Calculated properties

[OFR2] Zr₃Al (Pm3̄m): elastic constant C33 = 156 GPa, elastic constant C44 = 81.2 GPa, elastic constant C66 = 81.2 GPa
[rVV10] H₄B₂O₄ (P2₁/c): calculated band gap = 4.64 eV
[revTPSS] CsBi4Te6 (C2/m): formation energy = -0.40 eV/atom
[vdW-DF-cx] MAX-phase Ti₂GeC: isotropic shear modulus = 114 GPa, isotropic Young's modulus = 279 GPa, isotropic Poisson's ratio = 0.222, elastic constant C11 = 303 GPa, elastic constant C12 = 82.7 GPa, elastic constant C13 = 107 GPa
[r2SCAN+D3] Fe₂MnSi (Fm3̄m): spin moment of Fe = 0.86 μB, spin moment of Mn = 2.73 μB; vs expt.: ordered moment = 2.3 μB (L2_1 full Heusler, for Mn, neutron diffraction)
[r2SCAN+D3] rock salt RbI (Fm3̄m): isotropic shear modulus = 5.84 GPa, isotropic Young's modulus = 15.1 GPa, isotropic Poisson's ratio = 0.292, elastic constant C11 = 31.5 GPa, elastic constant C12 = 2.4 GPa, elastic constant C13 = 2.4 GPa; vs expt.: shear modulus = 5.02 GPa (rock salt, 300 K, Hill average of measured single-crystal constants, ultrasonic pulse), Young's modulus = 13.04 GPa (NaCl structure, polycrystal, 298 K, Voigt-Reuss-Hill average of single-crystal constants, from single-crystal elastic constants), Poisson's ratio = 0.298 (rock salt, 300 K, Hill average of measured single-crystal constants, ultrasonic pulse), C11 = 25.5 GPa (single crystal, 300 K), C12 = 3.776 GPa (300 K)
[revPBE] A15 Nb₃Pb: volume = 19.6 Å³/atom; vs expt.: volume = 18.96 Å³/atom (diffraction)
[vdW-DF2] Sr₄V₂O₄(Se₂O₅)(SeO₃)₄ (Fdd2): formation energy = -1.98 eV/atom
[DFT (PBEsol)] LaCuOSe (P4/nmm): lattice constant a = 4.017 Å; vs expt.: a = 4.067, c = 8.797 Å (diffraction)
[revPBE] orthorhombic YTiO₃: lattice constant a = 5.731 Å, lattice constant b = 7.739 Å, lattice constant c = 5.364 Å; vs expt.: a = 5.689, b = 7.609, c = 5.335 Å (293 K, diffraction, on the paper's own axes)
[QSGW] LiInS₂ (Pna2₁), on the r2SCAN structure: calculated least direct gap = 4.49 eV; vs expt.: band gap = 3.59 eV (298 K)
[DFT (r2SCAN)] C14 HfMn₂ (P6₃/mmc): formation energy = -0.19 eV/atom; vs expt.: formation enthalpy = -0.2104 eV/atom (powder, high-temperature direct synthesis calorimetry)
[DFT (LDA)] Pd2MnSn (Fm-3m): spin moment of Mn = 3.71 μB; vs expt.: ordered moment = 4.23 μB (for Mn, magnetic and neutron diffraction study)
[BLYP] stibiocolumbite (NbSbO₄): formation energy = -2.21 eV/atom
[DFT (r2SCAN)] chalcopyrite CuGaS₂ (I4̄2d) (remark: the highest polar mode's): TO phonon at Γ = 361 cm⁻¹
[mBJ] layered LiCoO2 (R-3m), on the r2SCAN+U structure: calculated band gap = 4.00 eV
[B3LYP] chalcopyrite AgGaSe₂: elastic constant C33 = 60.5 GPa, elastic constant C44 = 26.2 GPa, elastic constant C66 = 26.7 GPa; vs expt.: C33 = 70.7 GPa (inelastic neutron scattering), C44 = 21.2 GPa (inelastic neutron scattering), C66 = 24.7 GPa (inelastic neutron scattering)
[DFT (PBE)] columbite NiNb₂O₆: lattice constant a = 14.119 Å, lattice constant b = 5.745 Å, lattice constant c = 5.054 Å; vs expt.: a = 14.032, b = 5.687, c = 5.033 Å (diffraction, on the paper's own axes)
[hybrid DFT (HSE06)] stannite Cu₂ZnGeSe₄: calculated least direct gap = 0.88 eV; vs expt.: Cu2ZnGeSe4 (I-4): band gap = 1.38 eV (powder, diffuse reflectance)
[B3LYP] NiSO₄ (Cmcm): volume = 11.2 Å³/atom; vs expt.: volume = 10.68 Å³/atom (diffraction)
[r2SCAN+rVV10 with independent particles and HSE06's gap, where absorption reaches 1 per μm] BaLa₂In₂Se₇ (Pbam), on the r2SCAN+rVV10 structure: calculated optical gap = 1.90 eV
[PBE+U] kieserite-type FeSO₄·H₂O: formation energy = -1.58 eV/atom; vs expt.: formation enthalpy = -1243.7 kJ/mol for FeSO4(H2O) (298 K)
[revTPSS] alpha-MoSi₂ (I4/mmm): elastic constant C33 = 538 GPa, elastic constant C44 = 212 GPa, elastic constant C66 = 210 GPa; vs expt.: C33 = 514.5 GPa, C44 = 204.2 GPa, C66 = 193.6 GPa
[DFT (PBE)] TbPO4 (I41/amd): electronic permittivity = 3.30
[G0W0@r2SCAN] CsNbB₂O₆ (Pmn2₁), on the r2SCAN structure: calculated band gap = 5.80 eV
[DFT (r2SCAN)] Pd2TiIn (Fm-3m): lattice constant a = 6.414 Å; vs expt.: a = 6.365 Å
[DFT (LDA)] 2H-SnS₂: highest phonon at Γ with LO-TO splitting = 351 cm⁻¹
[r2SCAN+rVV10] K2WO4 (C2/m): lattice constant a = 12.291 Å, lattice constant b = 6.006 Å, lattice constant c = 7.434 Å, cell angle β = 115.11 degrees; vs expt.: a = 12.39, b = 6.105, c = 7.56 Å (crystal structure determination, on the paper's own axes)
[vdW-DF3-opt2] bixbyite Lu₂O₃: bulk modulus = 157 GPa; vs expt.: bulk modulus = 144 GPa (powder, equation of state)
[RPBE] red bronze KMo3O9 (C2/m): calculated least direct gap = 0.77 eV
[DFT (r2SCAN)] GdAgGe (P6̄2m): spin moment of Gd = 7.10 μB
[BEEF-vdW] CoGa₃ (P4₂/mnm): formation energy = -0.20 eV/atom; vs expt.: formation enthalpy = -117.6 kJ/mol (powder, 298 K, direct synthesis calorimetry)